Calculated properties

When alpha-ferric fluoride is calculated with DFT (PBE), the density is 3.28 g/cm³, the energy above competing phases is -195 meV/atom and the cohesive energy is 4.29 eV/atom. Experimentally, it has a density of 3.52 g/cm³ (293 K) and a cohesive energy of 4.25 eV per atom (heats of formation).
We ran PBEsol, quasi-harmonic to first order on BaPbAu4S4 in C2 and found that its mean linear thermal expansion at 300 K by PBEsol is 13.3 10⁻⁶/K, its mean linear thermal expansion from 300 to 1000 K by PBEsol is 13.6 10⁻⁶/K and its mean Grüneisen parameter at 300 K by PBEsol is 0.68.
When Nb2S5 in P2_1/m is calculated with DFT (r2SCAN), the energy of formation is -0.96 eV per atom.
When Ba(ClO4)2 in Fddd is calculated with r2SCAN+rVV10, the density is 3.75 g/cm³, the energy above competing phases is 56 meV/atom and the cohesive energy is 3.33 eV/atom. Measurements on Ba(ClO4)2 (hexagonal) find a density of 3.681 g/cm³ (298 K).
We ran DFT (PBE) on potassium trifluorochromate(II) in P3_121 and found that its theoretical band gap is 0.22 eV.
We ran r2SCAN+rVV10 on Zr5Sn2Te3S9 in Pm (no spin) and found that its volume is 26.7 Å³ per atom.
We ran r2SCAN+rVV10 on CaEuO2 in R-3m and found that its volume is 14.8 Å³ per atom.
We ran DFT (r2SCAN) on BaMg7Cd2 in P6/mmm and found that its energy of formation is -0.09 eV per atom.
We ran DFT (r2SCAN) on La3Pt2Sn3 in P-6 and found that its net moment is 0.00 μB per atom.
We ran r2SCAN0 on GeSi2O6 in C2 and found that its theoretical band gap is 8.17 eV.
We ran DFT (r2SCAN) on ZnMoTeO6 in P21212 and found that its energy of formation is -1.68 eV per atom.
When iron monoxide in I4_1/acd is calculated with r2SCAN+U, the density is 4.96 g/cm³ and the energy above competing phases is 63 meV/atom. In experiments on FeO (wüstite, Fm-3m), the density is 5.7 g/cm³.
When Ag3SeF in R3 is calculated with DFT (r2SCAN), the net moment is 0.00 μB per atom.
When Cs2Ni3In5 in R-3m is calculated with DFT (r2SCAN), the density is 4.70 g/cm³, the energy above competing phases is 17 meV/atom, the cohesive energy is 2.96 eV/atom and the states at Fermi level is 0.38 per eV per atom.
We ran DFT (r2SCAN) on V2WRuP4 in P2_1 and found that its net moment is 0.00 μB per atom.
We ran DFT (PBE) on TaO2 in I4/mcm (no spin) and found that its theoretical band gap is 0.00 eV. In experiments on TaO2 (P42/mnm), the band gap is 0.3 eV (film, spectroscopic ellipsometry).
When CsRbPd in Pnma is calculated with DFT (r2SCAN), the energy of formation is 0.07 eV per atom.
We ran HSEsol on KBa3Sn3Cl13 in P3 and found that its net moment is 0.00 μB per atom.
We ran hybrid DFT (HSE06) on LuAcCl6 in P312 and found that its theoretical least direct gap is 6.41 eV.
When double perovskite Cs2CuSbCl6 is calculated with hybrid DFT (HSE06), the theoretical band gap is 1.71 eV. In experiments on Cs2CuSbCl6 (double perovskite, Fm-3m), the optical gap is 1.5 eV (film, 298 K, direct, UV-Vis Tauc plot).
We ran DFT (r2SCAN) on LiScGe in P-62m and found that its energy of formation is -0.74 eV per atom.
We ran DFT (r2SCAN) on SrEu(CO3)2 in R-3 (remark: the magnetic order is undecided) and found that its net moment is 0.70 μB per atom.
When BaLu2F8 in C2/m is calculated with PBE0, the net moment is 0.00 μB per atom.
When Cr2VO5 in C2/c is calculated with DFT (r2SCAN), the energy of formation is -2.47 eV per atom.